We ran HSE06 on a Si-on-Al substitution (site 2 of 3) in orthorhombic GaAl5Sb6 (gallium aluminum antimonide) (Pmm2) (1 of 10 replaced) and found that its theoretical largest E_g near the Fermi energy is 0.874 eV and its theoretical HOMO-LUMO energy gap ΔE_HL is 0.000 eV.
When cubic Cs2TlMnCl6 (cesium thallium manganese chloride) (Fm-3m) is calculated with r2SCAN, the volume is 30.5 Å3/atom.
We ran r2SCAN+D3(BJ) on a sheet of BSe (Fmm2) (3 layers) (remark: doubtful) and found that its m_e* is 0.31 m_e.
We ran r2SCAN+rVV10 on triclinic Cu3Mo2O9 (copper molybdenum oxide) (P-1) and found that its largest atomic spin magnetic moment is 0.699 μ_B. In experiments on Cu3Mo2O9 (monoclinic P2_1/m, P21/m), the ordered moment is 0.5 μB (for Cu, 1.6 K, neutron powder diffraction).